First-principles data

MgSb2S4 (Pbam) by r2SCAN+rVV10 → ΔE_f -0.65 eV per atom
Ba2Ti5ReO14 (R-3m) by r2SCAN+U → total magnetic moment per atom 0.00 Bohr magnetons per atom
FeCoIr2 (P4mm) by DFT-r2SCAN → largest atomic magnetic moment 3.08 μ_B, μ_0M 0.00 T, absolute value of the spin polarization at E_F 0.00 %, magnetic energy difference ΔE = E_other − E_FM (lowest-energy other order) -44.5 meV per magnetic atom
CaCu3Al2Os2O12 (Pn-3) by r2SCAN+U → ΔE_f -1.90 eV per atom
(120) Rb3SbTe4 surface (Pnma) by r2SCAN+rVV10 → surface energy γ 0.25 J/m²
LaBeAs2 (P4/nmm) by DFT-r2SCAN → ρ_calc 6.09 g/cm3, energy above the convex hull of competing phases 150 meV per atom, cohesive energy of the solid 4.25 eV per atom, DOS(E_F) 0.27 per eV per atom
Zn3WO6 (R3) by DFT-r2SCAN → mean atomic volume 10.7 Å³/atom
LiZn2O2F (Cmc2_1) by G0W0 from HSE06 → minimum direct G0W0 band gap (HSE06 starting point) 5.12 eV, E_g^dir − E_g (HSE06+G0W0) 0.05 eV
PdAgGa2 (C2/m) by DFT-r2SCAN → mean atomic volume 16.5 Å³/atom
CoMnO4 (I4_1md) by DFT-r2SCAN → ρ_calc 5.57 g/cm3, cohesive energy of the solid 4.75 eV per atom
TiNi (P21/c), no spin by DFT-r2SCAN → mean atomic volume 13.3 Å³/atom [experimental value: TiNi (P21/m): volume = 13.70 Å³/atom (diffraction)]
MgGe2Bi2 (C2/m) by r2SCAN+rVV10 → ΔE_f -0.02 eV per atom
RbCaScS3 (P21/m) by r2SCANh → total magnetic moment per atom 0.00 Bohr magnetons per atom
AgCoBr3 (R3c) by DFT-HSE06 → calculated minimum vertical gap between the valence and conduction bands 3.12 eV
cubic SrCl2 by DFT-r2SCAN → incompressibility 38 GPa [experimental value: bulk modulus = 34.3 GPa]
chalcopyrite AgInS2, type: NaFeO2 by the RPA on a second structure type (on r2SCAN's orbitals) → E_rel (α-NaFeO2 type, RPA) 22 meV per atom, absolute value of the energy difference ΔE with respect to the α-NaFeO2 structure type in the random-phase approximation 22 meV per atom